{"compound": "GeBiSbTe₄", "space_group": "R3m, no. 160", "system": "isolated sheet, 2 layers", "method": "HSE06@PBE", "calculated lowest direct bandgap [eV]": 0.778, "experiment": "bulk GeBiSbTe4 (trigonal, R-3m): band gap = 0.2 eV"}
{"compound": "Cd₂ZnSSe₂", "space_group": "I-4m2, no. 119", "system": "(100) face, 6.3 Å film", "method": "DFT (LDA)", "calculated lowest direct bandgap [eV]": 1.497}
{"compound": "boron nitride", "space_group": "P-6m2, no. 187", "system": "isolated sheet, 2 layers", "method": "HSE03", "calculated lowest direct bandgap [eV]": 5.669, "experiment": "BN (hexagonal layered, P63/mmc): smallest direct gap = 6.36 eV (film, 300 K, photocurrent excitation spectroscopy)"}
{"compound": "H2Cd2O2BrCl", "space_group": "P3m1", "system": "(11-20) surface, 3.7 Å film", "method": "DFT-HSE06", "calculated lowest direct bandgap [eV]": 4.811}
{"compound": "SnOS", "space_group": "P2₁3, no. 198", "method": "DFT-PBEsol", "calculated lowest direct bandgap [eV]": 0.353}
{"compound": "Janus SnSSe", "space_group": "P3m1", "method": "HSE06@PBE", "calculated lowest direct bandgap [eV]": 2.001}
{"compound": "Bi2Sb2Se3Te3", "space_group": "Cm", "method": "DFT (LDA)", "calculated lowest direct bandgap [eV]": 0.171}
{"compound": "Ruddlesden-Popper Ba2ZrO4", "space_group": "I4/mmm", "method": "DFT-PBEsol", "calculated lowest direct bandgap [eV]": 3.167}
{"compound": "rock-salt lead monoselenide", "space_group": "Fm-3m, no. 225", "system": "(110) face, 13.2 Å film", "method": "DFT-HSE06", "calculated lowest direct bandgap [eV]": 1.522, "experiment": "bulk PbSe (rocksalt, Fm-3m): smallest direct gap = 0.29 eV (300 K, direct)"}
{"compound": "2H-WSSe", "method": "DFT-HSE06", "calculated lowest direct bandgap [eV]": 2.202, "experiment": "WSSe (alloy, P63/mmc): optical gap = 1.77 eV (1 layer, micro-photoluminescence peak)"}
{"compound": "tin(II) sulfate", "space_group": "Pnma, no. 62", "system": "isolated sheet, 2 layers", "method": "HSE06@PBE", "calculated lowest direct bandgap [eV]": 5.045}
{"compound": "ordered Hf₀.₅Zr₀.₅S₃", "space_group": "Pm, no. 6", "system": "isolated sheet, 1 layer", "method": "DFT-PBE", "calculated lowest direct bandgap [eV]": 1.161}